DFT results

crystal & space group & system & functional & remark & magnetic moment per atom [μB/atom] & experiment \\
\hline
L12 PtNi3 & Pm-3m & at 8 GPa & r2SCAN & - & 0.68 & PtNi3 (Cu3Au type (L1_2), ordered, Pm-3m) at ambient pressure: saturation moment per atom = 0.38 μB (annealed, ordered; extrapolated to 0 K) \\
Heusler Ni2MnSn & Fm-3m & - & r2SCAN & - & 1.11 & saturation moment per atom = 0.97 μB (low-temperature magnetization) \\
Ca$_2$GdGaAs$_3$ & Pnma & - & PBE+U & - & 1.10 & - \\
MnFePtNi$_9$ & Amm2 & - & r2SCAN & - & 1.11 & - \\
Ba$_2$FeTaO$_6$ (barium iron tantalate) & Fm$\bar{3}$m & - & PBEsol & - & 0.50 & - \\
MnSe$_2$ (manganese diselenide) & Pnma & - & LAK & - & 0.00 & MnSe2 (P-3m1): saturation moment per atom = 1.3 μB (monolayer, film, approximate, MBE-grown on GaSe-seeded GaAs) \\
Cr$_4$V$_2$O$_{13}$ & Fmmm & - & r2SCAN & - & 0.42 & - \\
ReMnPt$_4$Ga$_2$ & R$\bar{3}$m & - & PBEsol & doubtful & 0.59 & - \\
NiCrO$_4$ (nickel chromate) & Cmcm & - & r2SCAN & - & 0.33 & - \\
Ca2V3Ag2O10 & I4/mmm & - & PBE+U & - & 0.06 & - \\
Ca$_3$VAl$_5$ & P6$_3$/mmc & - & PBE & - & 0.00 & - \\
TiVO$_4$ & I$\bar{4}$m2 & I$\bar{4}$m2 symmetry prior to optimization & PBE & - & 0.17 & - \\
TaMoCo$_6$ & P4/mmm & under biaxial strain of +4.5% in the (001) plane & PBE & doubtful & 0.32 & - \\
La$_3$FeAl$_2$O$_9$ & P4/mmm & external pressure of 12 GPa & revPBE & doubtful: the k-mesh, or the interpolation on it, may be too coarse & 0.15 & - \\
Cs$_2$NaMnF$_6$ & C2/m & - & r2SCAN & - & 0.40 & - \\
eldfellite (NaFeS$_2$O$_8$) & - & - & PBE & - & 0.42 & - \\
MnNiAs$_2$ & P$\bar{3}$m1 & under biaxial strain of -3.6% in the (0001) plane & PBE & not the ground state & 0.52 & - \\
EuMg$_2$Bi$_2$ & P$\bar{3}$m1 & - & PBE & - & 1.40 & saturation moment per atom = 1.36 μB (trigonal CaAl2Si2-type, single crystal, 2 K, SQUID magnetometry) \\
Co$_2$Pd & Immm & under biaxial strain of +3% in the (001) plane & PBEsol & - & 1.28 & - \\
CoAgCuAl & I-4m2 & +2% biaxial strain in the (001) plane, other dimensions held & PBEsol & - & 0.00 & - \\
Co4B3 & C2/c & - & rev-vdW-DF2 & - & 0.10 & - \\
Mn$_3$GaN (manganese gallium nitride) & Pm$\bar{3}$m & - & PBEsol & - & 0.58 & - \\
Ba2PbRuO6 & C2/m & - & PBEsol & - & 0.15 & - \\
Sr$_2$FeBiO$_6$ & P4/mmm & fixed Sr$_2$FeNbO$_6$ cell & LAK & - & 0.47 & - \\